{"formula": "Li3CuF6", "sg": "P21/c", "xc": "HSE06", "highest spin magnetic moment among all atomic sites [Bohr magnetons]": 1.199}
{"formula": "rhombohedral MnBi2Se2Te2", "sg": "R3m", "case": "-1% biaxial strain in the (0001) plane", "xc": "PBE", "highest spin magnetic moment among all atomic sites [Bohr magnetons]": 4.337}
{"formula": "rhombohedral MnSiO3", "sg": "R3c", "case": "at 2.5 GPa", "xc": "PBE", "highest spin magnetic moment among all atomic sites [Bohr magnetons]": 4.850}
{"formula": "tetragonal RbCuMnS2", "sg": "I-4m2", "case": "-3% biaxial strain in the (001) plane", "xc": "PBE", "highest spin magnetic moment among all atomic sites [Bohr magnetons]": 4.083, "strain-induced change in total energy [meV/atom]": 11.43, "direction-averaged in-plane stress σip (positive for tension) [GPa]": -2.785}
{"formula": "orthorhombic CdNi2P2O8", "sg": "Fddd", "xc": "r2SCAN", "highest spin magnetic moment among all atomic sites [Bohr magnetons]": 1.700}
{"formula": "tetragonal CeCu2Ge2", "sg": "I4/mmm", "expt.": "ordered moment = 0.77 μB (polycrystal, for Ce, 1.5 K, neutron powder diffraction)", "xc": "r2SCAN", "highest spin magnetic moment among all atomic sites [Bohr magnetons]": 0.745}
{"formula": "tetragonal Sr2LuV2O7", "sg": "I4mm", "xc": "PBE+U", "highest spin magnetic moment among all atomic sites [Bohr magnetons]": 1.800}
{"formula": "MnPS3", "case": "free-standing 2D crystal", "xc": "LDA", "remark": "not the ground state", "highest spin magnetic moment among all atomic sites [Bohr magnetons]": 4.276}
{"formula": "monoclinic KNaVO3", "sg": "C2/c", "xc": "PBE+U", "highest spin magnetic moment among all atomic sites [Bohr magnetons]": 1.040}
{"formula": "orthorhombic BaMnF4", "sg": "Cmc21", "case": "spins ferromagnetic", "expt.": "BaMnF4 (Cmc21): ordered moment = 4.8 μB (for Mn, neutron diffraction)", "xc": "LAK", "highest spin magnetic moment among all atomic sites [Bohr magnetons]": 4.606}
{"formula": "trigonal LiCrAsI", "sg": "P3m1", "xc": "revPBE", "highest spin magnetic moment among all atomic sites [Bohr magnetons]": 2.993}
{"formula": "Na4CrO4", "sg": "P-1", "xc": "r2SCAN", "highest spin magnetic moment among all atomic sites [Bohr magnetons]": 1.850}
{"formula": "orthorhombic La4CuCoO8", "sg": "Cmmm", "xc": "r2SCAN", "highest spin magnetic moment among all atomic sites [Bohr magnetons]": 2.530}
{"formula": "tetragonal BaMnSb2", "sg": "I4/mmm", "case": "at 4 GPa", "expt.": "BaMnSb2 (I4/mmm): ordered moment = 3.95 μB (for Mn, at 4 K, by neutron diffraction, on a single crystal)", "xc": "PBEsol", "highest spin magnetic moment among all atomic sites [Bohr magnetons]": 3.474}
{"formula": "orthorhombic CuCrSnS4", "sg": "Imma", "case": "+1.5% shear strain between [100] and [001]", "xc": "PBEsol+U", "highest spin magnetic moment among all atomic sites [Bohr magnetons]": 3.123}
{"formula": "spinel FeCr2S4", "sg": "Fd-3m", "case": "at 5 GPa", "expt.": "FeCr2S4 (Fd-3m): ordered moment = 3.69 μB (for Fe, at 4 K, by neutron diffraction, on a powder)", "xc": "PBE", "highest spin magnetic moment among all atomic sites [Bohr magnetons]": 2.788}
{"formula": "calcite-type NiCO3", "case": "+0.5% biaxial strain in the (0001) plane", "expt.": "NiCO3 (R-3c): ordered moment = 1.9 μB (for Ni, at 4.5 K, by neutron diffraction, on a powder)", "xc": "PBE", "highest spin magnetic moment among all atomic sites [Bohr magnetons]": 1.586, "strain-induced change in total energy [meV/atom]": 0.283, "direction-averaged in-plane stress σip (positive for tension) [GPa]": 1.435}
{"formula": "VTiNbO6", "sg": "Cm", "case": "+3% biaxial strain in the (001) plane", "xc": "r2SCAN", "highest spin magnetic moment among all atomic sites [Bohr magnetons]": 1.766}
{"formula": "rhombohedral BiFeO3", "sg": "R3c", "case": "at 7.5 GPa", "expt.": "BiFeO3 (R3c) at ambient pressure: ordered moment = 3.8 μB (for Fe, approximate)", "xc": "r2SCAN", "highest spin magnetic moment among all atomic sites [Bohr magnetons]": 3.713}
{"formula": "BaPbRu2O6", "sg": "Imm2", "xc": "HSEsol", "highest spin magnetic moment among all atomic sites [Bohr magnetons]": 1.126}
{"formula": "PbFe2SnO6", "sg": "R3", "case": "+6.75% shear strain between [1-100] and [11-20]", "xc": "PBE", "highest spin magnetic moment among all atomic sites [Bohr magnetons]": 3.742, "strain-induced change in total energy [meV/atom]": 10.24, "shear component of the stress tensor [GPa]": 3.914}
{"formula": "cubic Sr2NiWO6", "expt.": "Sr2NiWO6 (I4/m): ordered moment = 1.9 μB (for Ni, give or take 0.2, at 1.5 K, by neutron diffraction, on a powder)", "xc": "LDA", "highest spin magnetic moment among all atomic sites [Bohr magnetons]": 1.562}
{"formula": "hexagonal perovskite RbNiCl3", "expt.": "ordered moment = 1.3 μB (for Ni, neutron diffraction)", "xc": "PBE", "highest spin magnetic moment among all atomic sites [Bohr magnetons]": 1.487}
{"formula": "monoclinic Li2MnF5", "sg": "C2/c", "xc": "r2SCAN", "highest spin magnetic moment among all atomic sites [Bohr magnetons]": 3.740}